{"compound": "tetragonal niobium oxyphosphate", "space_group": "No. 85", "method": "r²SCAN+rVV10 with independent particles and HSE06's gap, where absorption reaches 1 per μm", "remark": "by direct transitions alone, 0.19 eV above the indirect gap", "photon energy at which absorption reaches 1 per μm [eV]": 5.22}
{"compound": "tetragonal LiAgO", "space_group": "No. 139", "method": "r²SCAN+rVV10", "density [g/cm³]": 5.58, "energy above competing phases [meV/atom]": 9, "cohesive energy [eV/atom]": 3.67}
{"compound": "monoclinic Cs₂ZnGeS₄", "space_group": "No. 5", "method": "r²SCAN+rVV10", "formation energy [eV/atom]": -1.11}
{"compound": "trigonal Li₄PdF₂", "space_group": "No. 156", "method": "r2SCAN meta-GGA", "formation energy [eV/atom]": -1.88}
{"compound": "cubic K₂TiH₆", "space_group": "No. 225", "method": "r2SCAN meta-GGA", "calculated height of the onset of absorption above the band gap [eV]": 0.12}
{"compound": "Cs2ZrAs2O6", "space_group": "P-3m1", "method": "r²SCAN, of the electrons alone, at long wavelengths", "refractive index": 1.869, "birefringence": 0.199}
{"compound": "rhombohedral La₆MoO₁₂", "space_group": "No. 148", "method": "r2SCAN meta-GGA", "volume [Å³/atom]": 16.0}
{"compound": "trigonal PtAu₂Te₆", "space_group": "No. 162", "method": "r²SCAN+rVV10", "highest plasma frequency of any direction [eV]": 6.25, "mean plasma frequency within the layers [eV]": 5.33}
{"compound": "tetragonal CsLi₂BAs₂", "space_group": "No. 139", "method": "r²SCAN+rVV10", "lowest optical vibration at Γ [cm⁻¹]": 60, "highest vibration at Γ, with the longitudinal shift [cm⁻¹]": 1049}
{"compound": "rhombohedral InGaS₃", "space_group": "No. 160", "system": "share: 15", "method": "PBE0 with 15% exact exchange", "band gap by PBE0 with 15% exact exchange [eV]": 1.99, "measured": "InGaS3 (P61): band gap = 2.73 eV (imaging spectroscopic ellipsometry)"}
{"compound": "hexagonal AcS₃", "space_group": "No. 176", "system": "without spin polarization", "method": "r2SCAN meta-GGA", "volume [Å³/atom]": 39.8}
{"compound": "rhombohedral NaBa(BH₄)₂", "space_group": "No. 166", "method": "r2SCAN meta-GGA", "formation energy [eV/atom]": -0.39}
{"compound": "monoclinic zinc succinate", "space_group": "No. 5", "method": "r2SCAN meta-GGA", "density [g/cm³]": 2.21, "energy above competing phases [meV/atom]": 102, "cohesive energy [eV/atom]": 4.86}
{"compound": "orthorhombic TaNBr", "space_group": "No. 59", "system": "compare: mixture", "method": "RPBE against the same mixture", "energy in RPBE above the mixture of its competing phases [meV per atom]": 56}
{"compound": "trigonal ordered Mg₀.₈Hg₀.₂O", "space_group": "No. 156", "system": "temperature: 300", "method": "r2SCAN meta-GGA", "mean lattice thermal conductivity with one isotope of each element at 300 K by the Boltzmann equation in r2SCAN [W/(m K)]": 16.87, "share of the heat-carrying phonons' scattering that is by four-phonon collisions at 300 K by the Boltzmann equation in r2SCAN [%]": 6, "free path beyond which half of the heat is carried at 300 K by the Boltzmann equation in r2SCAN [nm]": 22.5}
{"compound": "orthorhombic Sr₃Au₂O₆", "space_group": "No. 38", "method": "HSE06 hybrid DFT", "calculated band gap [eV]": 3.40}
{"compound": "Cs2Cd2IBr5", "space_group": "I422", "method": "HSE06 hybrid DFT", "calculated band gap [eV]": 1.72}
{"compound": "CsSbO3", "space_group": "R-3", "method": "r2SCAN meta-GGA", "magnetic moment [μB/atom]": 0.00}
{"compound": "BaYCuS3", "space_group": "Cmcm", "method": "r²SCAN+rVV10", "calculated least direct gap [eV]": 1.57}
{"compound": "cubic AgMoO₃", "space_group": "No. 221", "system": "wavelength: 633, thickness: 200", "method": "PBEsol, for the best-conducting or the mean polarisation", "energy of the lowest plasmon for the best-conducting or the mean polarisation [eV]": 1.78}
{"compound": "TaNF", "space_group": "Pmmn", "method": "r²SCAN+rVV10, from the optical spectrum", "plasma energy of the free electrons [eV]": 5.07}
{"compound": "SrCaGe", "space_group": "Pnma", "method": "r2SCAN meta-GGA", "calculated band gap [eV]": 0.74}
{"compound": "trigonal AgBiP₂Se₆", "space_group": "No. 149", "method": "DD-r²SCANH with spin-orbit coupling", "calculated band gap [eV]": 1.94, "measured": "AgBiP2Se6 (R-3): band gap = 1.6 eV (an indirect gap, at 20 K, by optical transmission, on a thin flake)"}
{"compound": "triclinic K₂Na₂Se₃S₃", "space_group": "No. 1", "method": "r²SCAN+rVV10", "calculated least direct gap [eV]": 1.45}